Calculated properties

With DFT-HSE06, we obtain for Li3 Ni4 O8 Sb1 [I4/mmm, no. 139] a density of 5.73 g/cm³ and an energy above competing phases of 57 meV/atom.
Calculations on orthorhombic magnesium tin nitride with DD-r2SCANH with spin-orbit coupling yield a computed band gap of 2.7 eV. Experimentally, MgSnN2 (alloy, Fm-3m) has a band gap of 2.3 eV.
Calculations on Ti3 Zr4 [P-6, no. 174] with DFT-r2SCAN yield a magnetic moment of 0.0 μB/atom.
Calculations on an Al4 Co1 Gd1(001) slab [Pmma, no. 51] with DFT-r2SCAN yield a work function of 3.6 eV.
Calculations on H2 S3 Si2 [P-42_1c, no. 114] with DFT-r2SCAN yield an electronic permittivity by r2SCAN of 3.84.
With DFT-r2SCAN, we obtain for Al1 Ca2 Na5 O16 P4 [Cc, no. 9] a volume of 13 Å³/atom. Measurements on it find a volume of 12.64 Å³/atom (diffraction).
Calculations on barium tellurite (BaTeO3) [P2_1/m, no. 11] with r2SCAN+rVV10 yield a magnetic moment of 0.0 μB/atom.
Calculations on LaBi2O4Cl [P21/c] with DFT-r2SCAN yield a volume of 19 Å³/atom.
Calculations on Eu1 Ga4 [I4/mmm, no. 139] with DFT-r2SCAN (remark: the magnetic order is undecided) yield a largest atomic moment of 6.86 μB, a magnetisation of 0.80 T, a size of the spin polarisation at Fermi level of 36 % and a lead of parallel spins over the best other order of 0.0 meV per magnetic atom. When Eu1 Ga4 (I4/mmm) is measured, the saturation moment per atom is 1.4 μB (BaAl4-type tetragonal, single crystal, in a saturating field, 2 K, isothermal magnetisation).
Calculations on Rb2K4Co2O5 [P42/mnm] with r2SCAN+rVV10 yield a formation energy of -1.4 eV/atom.
Calculations on Ni2PtGa [P4/mmm] with DFT-r2SCAN yield a bulk modulus of 212 GPa.
Calculations on Co5 Ti1 [Cmmm, no. 65] (compare: mixture) with DFT (LDA) yield a volume in LDA of 10.51 Å³ per atom, a formation energy in LDA of -0.198 eV per atom and a largest moment on an atom in LDA of 1.19 μB.
With DFT-r2SCAN, we obtain for Co1 Zr5 [Cmcm, no. 63] (NM calculation) a bulk modulus of 110 GPa.
With DFT-r2SCAN, we obtain for rock-salt YAs [Fm-3m] a shear modulus of 57.6 GPa and a Young's modulus of 140 GPa.
With DFT-r2SCAN, we obtain for Cu2 Mn3 O8 [C2/m, no. 12] a magnetic moment of 0.0 μB/atom.
With HSE06+D3, we obtain for Ag1 Cd1 Cu1 S4 Si1 [I-4, no. 82] a volume of 20 Å³/atom.
With DFT-HSE06, we obtain for CaSO4·2H2O [C2/c, no. 15] a computed least direct gap of 7.90 eV.
Calculations on yttrium aluminium monoclinic (Y4Al2O9) [P2_1/c, no. 14] with DFT-HSE06 yield a computed band gap of 6.0 eV.
With r2SCAN+U+rVV10, we obtain for H1 Li1 O5 P1 V1 [P-1, no. 2] a bulk modulus of 96 GPa.
With r2SCAN+U, we obtain for As2 Co1 O6 [P-31m, no. 162] a bulk modulus of 169 GPa.
Calculations on Ba1 S4 Sn3 [Pm, no. 6] with AFQMC on cohesion (with the RPA's size correction) yield a cohesive energy by AFQMC of 4.01 eV per atom and a share of the cohesive energy that comes from correlation of 46 %.
With DFT-r2SCAN, we obtain for calcite-type barium carbonate a volume of 17 Å³/atom. As measured, BaCO3 (Pnma) has a volume of 15.23 Å³/atom (298 K, diffraction).
With DFT-HSE06, we obtain for Mg4 Se3 Te1 [Pmn2_1, no. 31] a computed least direct gap of 3.49 eV.
With DFT-r2SCAN, we obtain for a Sc2 Si4 Ti3(100) slab [P2_1/c, no. 14] a work function of 4.8 eV.